Computed values

| compound | symmetry | system | observed | method | remark | result |
|---|---|---|---|---|---|---|
| rhombohedral indium gallium aluminum oxide (In2GaAlO6) | R3 | - | - | AM05 | - | energy of formation -1.97 eV per atom |
| GeSe | - | Va_Ge⁰ in a sheet, supercell of 36 atoms | - | PBEsol | - | height between the outermost atoms 2.813 Å; mean outward shift of the defect site's first shell of neighbours 0.100 Å; largest shift of a host atom 0.162 Å |
| Be4CuZn | F-43m | neutral Cu-on-Zn antisite, 48-atom cell, from the pure elements | - | SevenNet-l3i5 (machine-learned potential) | - | defect formation energy -0.69 eV |
| rhombohedral indium gallium oxide (InGaO3) | R-3 | Va_In⁰, supercell of 40 atoms | - | PBE | - | net spin moment of the cell 3 μB; largest spin moment on one atom 0.435 μB |
| RbZn4As3 | P4/mmm | Cs substituting for Rb, 1 in 4 | undoped RbZn4As3 (P4/mmm): band gap = 0.58 eV (polycrystal, Arrhenius fit of intrinsic resistivity above 595 K) | r²SCAN | - | computed widest gap near the Fermi level 0.243 eV; computed gap between filled and empty levels 0.243 eV |
| Sr5SbP2O12 | P2/m | - | - | TPSS | doubtful: it includes the strain energy of another functional's geometry | energy of mixing from Sr5Sb3O12 and Sr5P3O12 in the P-1 structure -56.92 meV/atom |
| merenskyite (PdTe2) | - | (10-10) slab, 17.5 Å thick film | - | PBEsol | - | density of states within about 0.2 eV of the Fermi level 0.450 states/eV per atom |
| tetragonal vanadium niobium oxide (VNbO4) | I4_1md | - | - | HSE06 | - | largest spin moment on one atom 1.512 μB |
| monoclinic bismuth titanium tungsten oxide (Bi2TiWO8) | C2 | - | - | PBE | - | lattice constant a 7.118 Å; lattice constant b 11.45 Å; lattice constant c 5.048 Å; β of the conventional cell 129.2 ° |
| Ba4AlFeNb2O12 | Amm2 | - | - | PET-OMat-S (machine-learned potential) | doubtful | shear modulus (Hill average) 86.82 GPa; Young's modulus (Hill average) 214.4 GPa; highest zone-centre vibration of the computed cell 822.2 cm⁻¹; energy of mixing from Ba2FeNbO6 and Ba2AlNbO6 in the Pmm2 structure -4.113 meV/atom; Poisson's ratio (Hill average) 0.234; longitudinal speed of sound in a polycrystal 6.386 km/s |
| hexagonal vanadium tantalum niobium carbide (V3TaNb2C6) | P-6 | - | - | PET-OMAD-S (machine-learned potential) | - | energy of formation -0.06 eV per atom |
| trigonal ReMoS2Te2 | P3m1 | Sb_Te (next to 3 Re), 1 out of 8 | - | optB88-vdW | doubtful: it includes the strain energy of another functional's geometry | substitution energy -0.27 eV |